monoclinic InAlSb2 (space group Cm, monoclinic)
functional: AM05
volume: 25.2 Å3/atom

In3GaSe4 (space group Cmmm)
functional: DFT-PBEsol
volume: 23.6 Å3/atom

cubic MgZnAl4O8 (space group F-43m, cubic), +2.25% biaxial strain in the (001) plane
functional: DFT (LDA)
calculated direct band gap: 4.041 eV

O3-NaRhO2, +1.5% biaxial strain in the (0001) plane
functional: DFT-PBEsol
volume: 10.9 Å3/atom
measured: unstrained NaRhO2 (R-3m): volume 10.75 Å³/atom (diffraction)

tetragonal Hf2ZrTiO8 (space group P-42m, tetragonal), -1.6% uniaxial strain along [100]
functional: DFT-PBE
lattice parameter c: 5.113 Å
calculated density: 7.945 g/cm³
nearest-neighbor distance averaged over all atoms: 1.993 Å
shortest center-to-vertex distance in the Zr coordination polyhedron: 2.127 Å
longest Zr–neighbour distance in the first coordination sphere: 2.312 Å
mean ε_trans: 0.463 %

NiWO4 (space group P2/c), spins ferromagnetic
functional: B3LYP
total magnetic moment per atom: 0.33 μB/atom

monoclinic Pd4GeSi (space group C2/m, monoclinic), -2.4% biaxial strain in the (001) plane
functional: DFT-PBEsol
lattice parameter a: 7.025 Å
lattice parameter b: 3.842 Å
lattice parameter c: 7.329 Å
calculated density: 9.489 g/cm³
nearest-neighbor distance averaged over all atoms: 2.434 Å
shortest center-to-vertex distance in the Pd coordination polyhedron: 2.415 Å

hexagonal Ti2InC (space group P63/mmc, hexagonal)
functional: DFT-PBEsol
lattice parameter a: 3.108 Å
lattice parameter c: 14.03 Å
calculated density: 6.300 g/cm³
nearest-neighbor distance averaged over all atoms: 2.330 Å
shortest center-to-vertex distance in the Ti coordination polyhedron: 2.106 Å
longest Ti–neighbour distance in the first coordination sphere: 2.106 Å
measured: a = 3.13, c = 14.06 Å (MAX phase), density 6.2 g/cm³ (theoretical density from lattice parameters)

tetragonal Zn5S4Se (space group I-4m2, tetragonal)
functional: LAK
remark: doubtful: the cell isn't fully relaxed
E_f: -1.07 eV per atom

cubic KCuO (space group F-43m, cubic), on the lattice of KNaO
functional: DFT-HSE06
calculated direct band gap: 0.730 eV

rhombohedral Sc3Al2N5 (space group R-3m, rhombohedral)
functional: DFT-PBE
calculated VBM–CBM gap: 0.31 eV

tetragonal ScGaB2N4 (space group P-42m, tetragonal), +0.8% uniaxial strain along [110]
functional: GW (G0W0@PBE)
calculated direct band gap: 3.746 eV

PbO, sheet, +0.5% biaxial strain in its plane
functional: HSE06@PBE
electron affinity (EA): 1.83 eV

Sr2ZrPbO6 (space group P4/mmm)
functional: DFT-PBEsol
remark: doubtful
orientationally averaged effective hole mass (harmonic average): 0.655 m₀

rhombohedral NbW (space group R-3m, rhombohedral)
functional: DFT-r2SCAN
remark: doubtful: it includes the strain energy of another functional's geometry
relative energy E_rel (reference: Cmme structure): 492.6 meV/atom

trigonal Ca3SiSe (space group P3m1, trigonal)
functional: r²SCAN+SOC
volume: 28.7 Å3/atom

B2 PdAl (space group Pm-3m, cubic), at 5 GPa
functional: DFT-PBEsol
remark: without LO-TO splitting
ω_max(Γ): 256 cm^-1

tetragonal Sr2TiSnO6 (space group I4/m, tetragonal), -0.8% uniaxial strain along [100]
functional: r²SCANh
calculated direct band gap: 4.474 eV

zinc-blende iron mononitride, +0.8% uniaxial strain along [110]
functional: DFT-PBEsol
calculated VBM–CBM gap: 0.00 eV

Ga2SeS, 2D sheet, -0.5% biaxial strain in its plane
functional: RPBE
remark: doubtful
electron affinity (EA): 3.92 eV

alpha-PbO2-type germania
functional: DFT-PBEsol
remark: doubtful: it includes the strain energy of another functional's geometry
E_f: -1.73 eV per atom
measured: GeO2 (phase not stated): formation enthalpy -128.6 kcal/mol (298 K)

GeBi2Sb2Te7 (space group P3m1), -1.6% biaxial strain in the (0001) plane
functional: optB88-vdW
orientationally averaged effective hole mass (harmonic average): 0.111 m₀
strain-induced change in total energy: 3.593 meV/atom
half-trace of the in-plane stress tensor (compression negative): -1.065 GPa

tetragonal Zn2SSe (space group P-4m2, tetragonal), -1.5% uniaxial strain along [100], other dimensions held
functional: DFT-PBEsol
remark: without LO-TO splitting
ω_max(Γ): 293 cm^-1

trigonal Ag2CuAl (space group P3m1, trigonal)
functional: MACE-MPA-0 (machine-learned potential)
remark: without LO-TO splitting
ω_max(Γ): 270 cm^-1

rhombohedral GeSiO4 (space group R-3m, rhombohedral)
functional: MACE-MPA-0 (machine-learned potential)
E_f: -2.33 eV per atom

orthorhombic Hf3Zr2N5 (space group Immm, orthorhombic)
functional: MS2
calculated VBM–CBM gap: 0.00 eV

hexagonal ScAuSi (space group P-6m2, hexagonal), -0.5% biaxial strain in the (0001) plane
functional: DFT-r2SCAN
volume: 17.6 Å3/atom
measured: unstrained ScAuSi (P-6m2): volume 17.42 Å³/atom (diffraction)

B2 rhodium aluminide (space group Pm-3m, cubic), at 15 GPa
functional: rSCAN
density of states N(E) averaged over approximately EF ± 0.2 eV: 0.221 states/eV per atom
average electron speed at the Fermi level: 6.571 10⁵ m/s

monoclinic Ir2Ni2SiGe3 (space group Pm, monoclinic), at 8 GPa
functional: DFT-PBEsol
lattice parameter a: 5.397 Å
lattice parameter b: 3.370 Å
lattice parameter c: 5.898 Å
calculated density: 11.58 g/cm³
nearest-neighbor distance averaged over all atoms: 2.347 Å
shortest center-to-vertex distance in the Ge coordination polyhedron: 2.339 Å

hexagonal WReS4 (space group P-6m2, hexagonal)
functional: rev-vdW-DF2
density of states N(E) averaged over approximately EF ± 0.2 eV: 0.547 states/eV per atom
spin polarisation in the vicinity of the Fermi level: 15.11 %
maximum local spin moment: 0.395 μ_B

trigonal GaAlNP (space group P3m1, trigonal)
functional: DFT (LDA)
volume: 14.8 Å3/atom

CoSb2 (space group Pnnm)
functional: SevenNet-l3i5 (machine-learned potential)
remark: doubtful: it relaxed to a cell whose proportions differ from the given one's by over 8%
volume: 20.8 Å3/atom